First-principles data

According to r2SCAN, NiSi2 [Fm-3m] (-1.5% biaxial strain in the (110) plane) has a cell volume per atom of 12.8 Å^3/atom. In the lab, unstrained NiSi2 (Fm-3m) shows a volume of 13.17 Å³/atom (diffraction).
According to MACE-MPA-0+D3(BJ) (machine-learned potential), La8Se3S9 [Pm, no. 6] has a cell volume per atom of 25.0 Å^3/atom.
At the PBEsol level, Pb3Sn3S2Se4 [P-3m1, no. 164] (uniaxial strain ∥ [1-100]: +2.25%) shows a cell volume per atom of 26.6 Å^3/atom.
According to r2SCAN, WNi4Cu [F-43m] has a cell volume per atom of 11.4 Å^3/atom.
At the r2SCAN level, MoMnIrNi [Pmmm, no. 47] (remark: doubtful) shows a cell volume per atom of 13.2 Å^3/atom.
At the r2SCAN+SOC level, Na2AgTlCl6 [R3] shows a cell volume per atom of 25.1 Å^3/atom.
At the SOGGA level, Sr2HgP2 [I4/mmm, no. 139] shows a cell volume per atom of 29.8 Å^3/atom.
At the HSE06 level, Y3AlN [Pm-3m] (-0.8% biaxial strain in the (111) plane) shows a cell volume per atom of 21.3 Å^3/atom.
According to PBEsol+D3(BJ), NaRb2TeF [P4/mmm, no. 123] has a cell volume per atom of 27.5 Å^3/atom.
At the PET-OMat-S (machine-learned potential) level, ScTa2Fe3 [P4/mmm, no. 123] shows a cell volume per atom of 14.6 Å^3/atom.
At the mBEEF level, Mg3AuGa3Ge2 [P-62m] shows a cell volume per atom of 18.1 Å^3/atom.
At the PBEsol level, GaAl4P5 [I-4m2] shows a cell volume per atom of 20.4 Å^3/atom.
At the MACE-MPA-0 (machine-learned potential) level, MgCd2Te3 [Cmc21] (-0.75% uniaxial strain along [001]) shows a cell volume per atom of 36.0 Å^3/atom.
According to rVV10, TaWMo2S8 [P3m1] (+0.5% biaxial strain in the (0001) plane) has a cell volume per atom of 19.1 Å^3/atom.
At the PBEsol level, Hf2TaAl [P4/mmm, no. 123] shows a cell volume per atom of 18.8 Å^3/atom.
According to PBEsol, CsRbPdF4 [Pmmm, no. 47] has a cell volume per atom of 22.1 Å^3/atom.
At the MACE-MPA-0 (machine-learned potential) level, Nb8AsP7 [Cmm2] (+0.8% biaxial strain in the (010) plane) shows a cell volume per atom of 15.9 Å^3/atom.
At the PBEsol level, CsZnP [P6_3/mmc, no. 194] shows a cell volume per atom of 27.3 Å^3/atom.
According to r2SCAN+D3(BJ), MgCaO2 [R-3m, no. 166] ((0001)-plane biaxial strain: -1.6%) has a cell volume per atom of 11.0 Å^3/atom.
According to HSE06, Cu2AlInW4O16 [C2, no. 5] has a cell volume per atom of 11.3 Å^3/atom.
At the r2SCAN+D4 level, Ba2MgB2O6 [R-3m, no. 166] shows a cell volume per atom of 12.3 Å^3/atom. Experiment gives it a volume of 12.38 Å³/atom (diffraction).
At the GFN1-xTB (tight binding) level, beta-Cu2HgI4 [I-42m] (-1.5% uniaxial strain along [001]) shows a cell volume per atom of 33.3 Å^3/atom. In the lab, unstrained Cu2HgI4 (I-42m) shows a volume of 32.45 Å³/atom (diffraction).
According to LDA, Li2MgZnAs2 [P-4m2, no. 115] has a cell volume per atom of 17.5 Å^3/atom.
According to PET-OMAD-S (machine-learned potential), SrCuAgGeS3Se [P1, no. 1] (at p = 8 GPa) has a cell volume per atom of 18.6 Å^3/atom.